HSE predicts that Mg substituting for Cd in Ag2CdSiS4 (Pmn21) (1 in 4) has a calculated widest gap near the Fermi level of 2.337 eV and a calculated gap between filled and empty levels of 2.337 eV. When undoped Ag2CdSiS4 (Pmn21) is measured, the band gap is 2.56 eV (powder, diffuse reflectance).
r²SCAN predicts that Ge2BiSbSe5 (Cm) has a calculated widest gap near the Fermi level of 0.232 eV and a calculated gap between filled and empty levels of 0.232 eV.
r²SCAN predicts that BiTlLiCs (#160) has a calculated widest gap near the Fermi level of 0.625 eV and a calculated gap between filled and empty levels of 0.625 eV.
DD-r2SCANH predicts that K substituting for Sr (site 3 of 3) in SrSiO3 (P-1) (1 in 6) has a calculated widest gap near the Fermi level of 5.429 eV, a net spin moment of the cell of 1 μB and a largest spin moment on one atom of 0.647 μB.
GGA-PBEsol gives Li substituting for Cd (site 1 of 5) in Cd5ZnS6 (Pm) (1 in 20) a calculated widest gap near the Fermi level of 1.230 eV and a calculated gap between filled and empty levels of 0.000 eV.
GGA-PBEsol gives C_O (4-fold site) in bridgmanite (magnesium metasilicate) (#62) (1 in 24) (remark: doubtful) a calculated widest gap near the Fermi level of 2.640 eV. Experiment gives undoped MgSiO3 (enstatite, Pbca) a band gap of 8.8 eV (300 K, normal-incidence specular reflectance).
GW (G0W0 from r2SCAN) gives Sn3Mg4Ge3O16 (#156) a calculated widest gap near the Fermi level of 4.742 eV and a calculated gap between filled and empty levels of 4.742 eV.
HSE gives Sr6S5Se (#12) a calculated widest gap near the Fermi level of 3.407 eV and a calculated gap between filled and empty levels of 3.407 eV.
r²SCAN gives Na substituting for Mg in MgCN2 (R-3m) (1 in 16) a calculated widest gap near the Fermi level of 4.269 eV and a calculated gap between filled and empty levels of 0.000 eV.
r2SCANh predicts that W_Si in CdI2-type silicon disulfide (1 in 24) has a calculated widest gap near the Fermi level of 1.345 eV, a calculated gap between filled and empty levels of 1.345 eV, a net spin moment of the cell of 2 μB and a largest spin moment on one atom of 1.187 μB.
r2SCAN-L gives NbCu3SeTe3 (#160) a calculated widest gap near the Fermi level of 1.027 eV and a calculated gap between filled and empty levels of 1.027 eV.
HSE gives Mn substituting for Mo in scheelite-type BaMoO4 (I41/a) (1 in 4) (remark: doubtful) a calculated widest gap near the Fermi level of 2.133 eV. In the lab, BaMoO4 (I41/a) shows an optical gap of 4.43 eV (at an unstated temperature, by optical absorption, on a single crystal).
LDA gives Ga3In5Se7S (#1) a calculated widest gap near the Fermi level of 0.336 eV and a calculated gap between filled and empty levels of 0.336 eV.
HISS gives Mg8C8GeN15 (#1) (middle pair) a calculated widest gap near the Fermi level of 2.251 eV and a calculated gap between filled and empty levels of 2.251 eV.
GW (G0W0 from HSE06) gives Y_In in thortveitite-type indium germanate (1 in 6) a calculated widest gap near the Fermi level of 4.861 eV and a calculated gap between filled and empty levels of 4.861 eV. When undoped In2Ge2O7 (C2/m) is measured, the band gap is 4.43 eV.
HSE gives Al3BP2As2 (#25) a calculated widest gap near the Fermi level of 1.419 eV and a calculated gap between filled and empty levels of 1.419 eV.